First-principles data

Calculations on Cd7Ag intermetallic [Fm-3m, No. 225] with r2SCAN yield a density of 8.908 g/cm³, a mean distance to the nearest neighbour of 3.089 Å, a lattice constant a of 8.738 Å, a mean distance from Cd to its 12 nearest neighbours of 3.089 Å and a mean distance from Ag to its 12 nearest neighbours of 3.089 Å.
Calculations on ordered Al0.75In0.25P [P-43m, No. 215] with PBE yield a density of 3.003 g/cm³, a mean distance to the nearest neighbour of 2.414 Å, a lattice constant a of 5.612 Å, a mean distance from In to its 4 nearest neighbours of 2.540 Å and a mean distance from Al to its 4 nearest neighbours of 2.396 Å.
Calculations on Pb4SnTe2S3 [C2/m, No. 12] with PBEsol yield a density of 7.662 g/cm³, a mean distance to the nearest neighbour of 2.957 Å, a lattice constant a of 14.18 Å, a lattice constant b of 4.298 Å, a lattice constant c of 10.62 Å and a β of the conventional cell of 119.6 °.
Calculations on Co4IrPtNi2Si8 [Cm, No. 8] with PBEsol yield a density of 8.128 g/cm³, a mean distance to the nearest neighbour of 2.280 Å, a lattice constant a of 10.40 Å, a lattice constant b of 6.501 Å, a lattice constant c of 7.786 Å and a β of the conventional cell of 131.5 °.
Calculations on Sr3CaAl6O13 (strontium calcium aluminum oxide) [R3m, No. 160] with PBEsol yield a density of 3.076 g/cm³, a mean distance to the nearest neighbour of 1.887 Å, a lattice constant a of 12.77 Å, a lattice constant c of 7.721 Å, a mean distance from Ca to its 4 nearest neighbours of 2.296 Å and a mean distance from Sr to its 4 nearest neighbours of 2.420 Å.
Experimentally, NaNbO3 (R-3) has a = 5.335, c = 15.611 Å (powder, Powder X-ray Rietveld refinement). Experimentally, NaNbO3 (orthorhombic, Pbcm) has a density of 4.55 g/cm³. With PBEsol, we obtain for ilmenite-type NaNbO3 [R-3] a density of 4.253 g/cm³, a mean distance to the nearest neighbour of 1.986 Å, a lattice constant a of 5.330 Å, a lattice constant c of 15.61 Å and a mean distance from Na to its 6 nearest neighbours of 2.408 Å.
Calculations on ordered Au5Sb0.5As0.5 [R32, No. 155] with PBEsol yield a density of 16.98 g/cm³, a mean distance to the nearest neighbour of 2.876 Å, a lattice constant a of 5.097 Å, a lattice constant c of 28.25 Å, a mean distance from Sb to its 12 nearest neighbours of 2.950 Å and a mean distance from As to its 12 nearest neighbours of 2.903 Å.
With PBE, we obtain for Sr2SbVO6 [Pm, No. 6] a density of 4.574 g/cm³, a mean distance to the nearest neighbour of 2.012 Å, a lattice constant a of 3.749 Å, a lattice constant b of 6.233 Å, a lattice constant c of 7.147 Å and a β of the conventional cell of 105.2 °.
With PBEsol, we obtain for ordered Cs0.5Rb0.5ZnBr3 [P-6m2, No. 187] a density of 4.562 g/cm³, a mean distance to the nearest neighbour of 2.826 Å, a lattice constant a of 7.422 Å, a lattice constant c of 6.322 Å, a mean distance from Cs to its 12 nearest neighbours of 3.786 Å and a mean distance from Rb to its 12 nearest neighbours of 3.785 Å.
In the lab, Cu3Pt (Pm-3m) shows a = 3.68 Å (cP4). With PBE, we obtain for L12 Cu3Pt a density of 12.34 g/cm³, a mean distance to the nearest neighbour of 2.637 Å, a lattice constant a of 3.730 Å, a mean distance from Pt to its 12 nearest neighbours of 2.637 Å and a mean distance from Cu to its 12 nearest neighbours of 2.637 Å.
Calculations on Ca12N4As3P [Pm, No. 6] with PBEsol yield a density of 3.175 g/cm³, a mean distance to the nearest neighbour of 2.500 Å, a lattice constant a of 6.625 Å, a lattice constant b of 9.420 Å, a lattice constant c of 6.643 Å and a β of the conventional cell of 90.01 °.
As measured, KBH4 (F-43m) has a density of 1.178 g/cm³ (cubic). With PBE, we obtain for cubic KBH4 [F-43m, No. 216] a density of 1.213 g/cm³, a mean distance to the nearest neighbour of 1.492 Å and a shortest distance between two atoms of 1.229 Å.
With r2SCAN, we obtain for ordered Sn0.25Ge0.25Si0.5O2 [P3, No. 143] a density of 2.864 g/cm³, a mean distance to the nearest neighbour of 1.676 Å, a lattice constant a of 5.228 Å, a lattice constant c of 9.196 Å, a mean distance from Ge to its 4 nearest neighbours of 1.738 Å and a mean distance from Sn to its 4 nearest neighbours of 1.933 Å.
With PBE, we obtain for YOBr [P4/nmm] a density of 4.468 g/cm³, a mean distance to the nearest neighbour of 2.556 Å and a mean distance from Br to its 18 nearest neighbours of 3.839 Å.
With PBE, we obtain for InAl5N6 (indium aluminum nitride) [Pm, No. 6] a density of 4.032 g/cm³, a mean distance to the nearest neighbour of 1.916 Å, a lattice constant a of 5.523 Å, a lattice constant b of 3.181 Å, a lattice constant c of 7.822 Å and a β of the conventional cell of 90.11 °.
With PBE, we obtain for K2AgSb (potassium silver antimonide) [Cmcm, No. 63] a density of 3.618 g/cm³, a mean distance to the nearest neighbour of 3.165 Å, a lattice constant a of 10.61 Å, a lattice constant b of 8.353 Å, a lattice constant c of 6.375 Å and a mean distance from Sb to its 2 nearest neighbours of 2.723 Å.